Calculated properties

HfGe2SiO8 (space group No. 5) by DFT (PBEsol) (remark: doubtful) → hole mass (harmonic mean over directions) 4.149 m_e
CoNiSi4 (space group No. 166), +1% axial strain in the [1-100] direction by DFT (PBEsol) → lattice constant c 36.99 Å, density 5.005 g/cm³, mean distance to the nearest neighbour 2.281 Å, shortest distance from Ni to its first shell of neighbours 2.302 Å, longest distance from Ni to its first shell of neighbours 2.391 Å, mean transverse strain -0.284 %
MgZn3O4 (space group No. 156), ε = -3% along [0001], all other strain components zero by HSE06@PBE → calculated smallest direct gap 2.997 eV; vs expt.: MgZn3O4 (alloy, P63mc): band gap = 3.83 eV (film, optical absorption)
Si3CGe2 (space group No. 44) by DFT (PBEsol) → longest distance from C to its first shell of neighbours 2.045 Å
Ta4NbC5 (space group P-6m2) by r2SCAN meta-GGA → volume 11.5 Å³/atom
NbAsI (space group Cm), -1.5% uniaxial strain along [100] by PET-OMat-S (machine-learned potential) → energy relative to the unstrained cell 1.117 meV/atom, uniaxial stress, positive in tension -0.770 GPa
CdI2-type hafnium diselenide, (0001) in-plane biaxial strain of +1.5% by optB88-vdW (remark: without LO-TO splitting) → highest zone-center phonon frequency 204 cm-1
BaAg2S2 (space group No. 164) by HSE06@PBE → calculated band gap 2.01 eV
La4Y2O9 (space group No. 146) by MACE-MPA-0 (machine-learned potential) → elastic constant C11 188.7 GPa, elastic constant C12 126.1 GPa, elastic constant C13 77.41 GPa, elastic constant C33 134.2 GPa, elastic constant C44 58.54 GPa
YSc2GaN4 (space group No. 139), (100) in-plane biaxial strain of -3% by DFT (PBEsol) → energy relative to the unstrained cell 32.05 meV/atom, mean in-plane stress, positive in tension -15.55 GPa
body-centered cubic niobium metal by DFT (PBEsol) → density 8.854 g/cm³, lattice constant a 3.266 Å; vs expt.: density = 8.5 g/cm³ (bcc), a = 3.301 Å (bcc, 293 K, hydrogen-free)
In4AlAs2Sb3 (space group No. 160) by PET-OMAD-S (machine-learned potential) → elastic constant C44 19.75 GPa
In2Ga2SSe3 (space group No. 156), (0001) in-plane biaxial strain of +2.4% by PBE+D3(BJ) → volume 27.0 Å³/atom
VZrS2Te2 (space group No. 187) by rVV10 → volume 23.0 Å³/atom
SnGeCO (space group No. 156) by r²SCAN+rVV10 → volume 15.2 Å³/atom
Pd2Ge (space group P63/mmc), at 4.5 GPa by r²SCAN+rVV10 → calculated band gap 0.00 eV
Ge2Ti2Te5 (space group No. 164), ε = +2% along [11-20], all other strain components zero by rev-vdW-DF2 → density of states within about 0.2 eV of the Fermi level 0.764 states/eV per atom, energy relative to the unstrained cell 2.378 meV/atom, uniaxial stress, positive in tension 1.523 GPa
rutile-type nickel(II) fluoride, biaxially strained by +1.6% in the (001) plane, cell otherwise fixed by PET-OMat-S (machine-learned potential) → energy relative to the unstrained cell 4.124 meV/atom, mean in-plane stress, positive in tension 3.436 GPa
layered double perovskite BaLaCo2O6 by r2SCAN meta-GGA → density of states within about 0.2 eV of the Fermi level 0.498 states/eV per atom, spin polarisation near the Fermi level -56.24 %, largest spin moment on one atom 2.000 μB
Mg4SnSiO8 (space group No. 12) by r2SCAN meta-GGA → calculated band gap 3.58 eV
WC-type MoN (space group P-6m2) by PET-OMat-S (machine-learned potential) → lowest optical phonon at the zone centre (negative if imaginary) 372.3 cm⁻¹
Li2PdH4 (space group No. 139) by DFT-LDA (remark: doubtful: it includes the strain energy of another functional's geometry) → formation energy -0.43 eV/atom
Ba2TiZrO6 (space group No. 123), at the lattice parameters of Ba2HfZrO6 by DFT (PBEsol) → calculated smallest direct gap 1.905 eV
BP (boron phosphide) (space group No. 194) by rev-vdW-DF2 → volume 15.8 Å³/atom; vs expt.: BP (F-43m): volume = 11.77 Å³/atom (diffraction)